Simulation summary

| Crystal | Symmetry | Case | Method | Formation energy [eV/atom] | experiment |
|---|---|---|---|---|---|
| Mg₃Hf₃Os₂In₂ intermetallic | P4/mmm | - | r²SCAN | -0.3 | - |
| sodium niobium vanadium oxide NaNbV₂O₈ | P2₁/m | - | r2SCAN+rVV10 | -2.6 | - |
| UC₂Te | C2/m | - | r²SCAN | -0.5 | - |
| LaYH₄Cl₂ | Pm | - | r2SCAN+rVV10 | -1.4 | - |
| cesium gold antimonide CsAu₄Sb₂ | I4/mmm | - | r2SCAN+rVV10 | -0.1 | - |
| CsCdSbS₃ | Ama2 | - | r²SCAN | -0.8 | - |
| erbium platinum arsenide ErPtAs | P6₃mc | - | PBE | -1.2 | - |
| cesium orthoborate | C2/m | spin-unpolarized | PBE | -1.8 | - |
| CoNi₅Pt₂ intermetallic | P4/mmm | - | r²SCAN | -0.1 | - |
| CsCl-type ScRu | - | - | PBE | -0.5 | formation enthalpy -89 kJ/mol (give or take 0.023, by direct synthesis calorimetry) |
| Sb₃As | R3 | - | r2SCAN+rVV10 | 0.1 | - |
| cubic perovskite CsEuF₃ | - | - | r²SCAN | -3.6 | - |
| potassium lithium nickel oxide KLiNi₂O₄ | C2/m | - | r2SCAN+U | -1.3 | - |
| BaSrSnO4 | P4/nmm | - | HSE06 | -2.4 | - |
| HfIr₃ intermetallic | P6₃/mmc | - | r²SCAN | -0.8 | - |
| magnesium vanadium oxide MgVO₃ | Cmcm | - | r2SCAN+rVV10 | -2.8 | - |